Benchmark for C10H8Cl2CoN2 (P-1)

Volume. Calculations give 10.97 Å³/atom with r2SCAN+rVV10. Experiment gives 11.46 Å³/atom (180 K, diffraction).